formula, space group, system, functional, remark, result, experiment
chalcopyrite LiInTe₂, "I4̄2d, No. 122", +1.6% biaxial strain in the (110) plane, PBEsol, -, volume 33.0 Å³/atom, -
Cs₂GeF₂Cl₄, "I4/mmm, No. 139", -, HSE06, -, computed smallest direct gap 4.564 eV, -
Rb₂KInBr₄, "P2/m, No. 10", -, sX-LDA, -, computed band gap 3.42 eV, -
Mg₂CaBN₃, "P6₃/mmc, No. 194", -1% biaxial strain in the (0001) plane, MACE-MPA-0 (machine-learned potential), without LO-TO splitting, top optical phonon 1780 cm-1, -
RbI₂, "I4/mmm, No. 139", -, r2SCAN+D3(BJ)-ATM+SOC, -, energy of formation -1.39 eV/atom, -
NaCdAs, "P6̄m2, No. 187", -, LDA, -, volume 24.7 Å³/atom, NaCdAs (Pnma): volume = 22.71 Å³/atom (diffraction)
BaAg2SiS3Se, Cm, -, r2SCAN, -, mean electron mass 0.23 m_e, -
MgAg₂SiSe₄, "I4̄2m, No. 121", -3% uniaxial strain along [001], N12-SX, -, "computed smallest direct gap 1.897 eV; energy relative to the unstrained cell 2.460 meV/atom; uniaxial stress, positive in tension -0.992 GPa", -
NiTiAl₂, "P3m1, No. 156", -, PBEsol, -, "resistivity times mean free path, ρλ (mean over directions) 19.60 10⁻¹⁶ Ω m²; resistivity times mean free path, ρλ (in the basal plane) 23.82 10⁻¹⁶ Ω m²; resistivity times mean free path, ρλ (along c) 14.47 10⁻¹⁶ Ω m²; Poisson's ratio (Hill average) 0.376; longitudinal speed of sound in a polycrystal 5.871 km/s; transverse speed of sound in a polycrystal 2.617 km/s", -
HfAg, "P2₁/m, No. 11", -, HSE12s, -, volume 20.2 Å³/atom, -
wurtzite BeSe, -, +3% shear strain between [1-100] and [11-20], r2SCAN, -, computed smallest direct gap 4.435 eV, "unstrained BeSe (zincblende, F-43m): smallest direct gap = 5.5 eV (direct gap at zone centre)"
Ga4As2PSb, I-4, -, HISS+SOC, -, computed band gap 1.47 eV, -
beta-BeO, -, +1.5% uniaxial strain along [100], PBEsol, -, lowest optical phonon at the zone centre (negative if imaginary) 184.0 cm⁻¹; mean electronic relative permittivity 3.050; long-wavelength refractive index (mean over directions) 1.747, "unstrained BeO (hexagonal, P63mc): refractive index = 1.72 (at 589 nm); unstrained BeO (wurtzite, P63mc): electronic permittivity = 2.95"
BeMgSe₂, "C2, No. 5", -, r2SCAN, -, lattice constant a 5.475 Å; lattice constant b 5.474 Å; lattice constant c 5.733 Å; density 3.697 g/cm³; mean distance to the nearest neighbour 2.352 Å; mean distance from Mg to its 4 nearest neighbours 2.538 Å, -
MgCd₂ZnSO₃, "Pm, No. 6", -, TPSS, doubtful: it includes the strain energy of another functional's geometry, energy of formation -1.36 eV/atom, -
InSbTeO6, P312, -, MACE-MPA-0 (machine-learned potential), -, energy of formation -1.29 eV/atom, -